DFT results

## orthorhombic germanium selenide, two-dimensional crystal, 1 monolayer
PBE results
electron affinity: 3.3 eV
lab value: GeSe (Pnma): electron affinity 4.27 eV (ionisation energy less the band gap)

## strontium hydride, slab cut parallel to the (111) plane, ca. 10 Å thick, outermost hydrogen exchanged for chlorine
r2SCAN results
electron affinity: 4.3 eV